Q: What does r2SCAN+rVV10 give for Rb2Sb4S7 [P-1]?
A: The bulk modulus is 18 GPa.

Q: What does DFT-r2SCAN give for Ho3AlC3 [#51]?
A: The bulk modulus is 92 GPa.

Q: What does DFT-r2SCAN give for Hf3GeN [Cmcm]?
A: The bulk modulus is 181 GPa.

Task: estimate the DFT-r2SCAN result for Na3Ca3AlAs4 [#186].
Answer: bulk modulus 40 GPa

Q: What does DFT-r2SCAN give for Na2Zn2O3 [#96]?
A: The bulk modulus is 87 GPa.

Task: estimate the r2SCAN+rVV10 result for Pt3Te2 [#155].
Answer: bulk modulus 126 GPa

Task: estimate the r2SCAN+rVV10 result for rock-salt SrSe [Fm-3m].
Answer: bulk modulus 47 GPa
In experiments on it, the bulk modulus is 43 GPa (NaCl type, mean cation polyhedral modulus, equals crystal's by symmetry).

Q: What does DFT-r2SCAN give for RbLiMgS2 [#119]?
A: The bulk modulus is 28 GPa.

Task: estimate the r2SCAN+rVV10 result for BaCaNI [#166].
Answer: bulk modulus 48 GPa

Task: estimate the DFT-r2SCAN result for PrTiN2 [#166].
Answer: bulk modulus 200 GPa

Task: estimate the DFT-r2SCAN result for Sr2Fe2Si2C [#12].
Answer: bulk modulus 53 GPa

Task: estimate the r2SCAN+U result for Cu5O2(AsO4)2 [P-1].
Answer: bulk modulus 92 GPa

Q: What does DFT-r2SCAN give for AgZnInTe3 [#8]?
A: The bulk modulus is 44 GPa.

Q: What does DFT-r2SCAN give for SrCaSn [#62]?
A: The bulk modulus is 32 GPa.

Task: estimate the DFT-r2SCAN result for CuFeO(PO4) [#62].
Answer: bulk modulus 146 GPa

Task: estimate the DFT-r2SCAN result for NaAlSiO4 [P21/m].
Answer: bulk modulus 111 GPa
Experiment gives NaAlSiO4 (calcium ferrite type, Pnma) a bulk modulus of 185 GPa (polycrystal, third-order Birch-Murnaghan fit, K' refined, diamond anvil cell XRD).

Task: estimate the DFT-r2SCAN result for Fe3Co [#123].
Answer: bulk modulus 198 GPa

Task: estimate the DFT-r2SCAN result for Fe5GeB2 [#140].
Answer: bulk modulus 196 GPa

Q: What does DFT-r2SCAN give for LaCrSe3 [#62]?
A: The bulk modulus is 75 GPa.

Task: estimate the DFT-r2SCAN result for zircon-type NbBO4.
Answer: bulk modulus 279 GPa

Q: What does DFT-r2SCAN give for γ-nickel?
A: The bulk modulus is 219 GPa.
When Ni (Fm-3m) is measured, the bulk modulus is 187.6 GPa (0 K).

Q: What does DFT-r2SCAN give for Th2Cu2Pb [#65]?
A: The bulk modulus is 84 GPa.

Task: estimate the DFT-r2SCAN result for FeC2O4·2H2O [#15].
Answer: bulk modulus 28 GPa

Q: What does DFT-r2SCAN give for Ti4Tc3Pt [#47]?
A: The bulk modulus is 217 GPa.